First-principles data

DFT-LDA gives Se$_2$V [P-3m1, No. 164] (remark: not the ground state) a cell volume per atom of 18.5 Å³ per atom. DFT (r2SCAN) predicts that LuMn$_2$Si$_2$ [I4/mmm, No. 139] has a cell volume per atom of 15.2 Å³ per atom. DFT (r2SCAN) gives Ba6SiGeO10 [I-42m] (+1% biaxial strain in the (110) plane) a cell volume per atom of 17.2 Å³ per atom. PET-OMat-S (machine-learned potential) gives A-type O$_3$Y$_2$ [P-3m1, No. 164] a cell volume per atom of 13.7 Å³ per atom. In the lab, O3Y2 (Ia-3) shows a volume of 14.90 Å³/atom (295 K, diffraction). DFT (PBE) gives TaN [P-62m] a cell volume per atom of 11.5 Å³ per atom. In experiments on it, the volume is 11.34 Å³/atom (diffraction). MACE-MPA-0 (machine-learned potential) gives Cd3In2O6 [R3m] a cell volume per atom of 15.6 Å³ per atom. MACE-MPA-0 (machine-learned potential) gives MgCdZn4O6 [P3m1] (+1% uniaxial strain along [1-100]) a cell volume per atom of 13.1 Å³ per atom. rVV10 gives As$_2$Se$_3$ [C2/m, No. 12] a cell volume per atom of 25.1 Å³ per atom. Measurements on it find a volume of 23.13 Å³/atom (diffraction).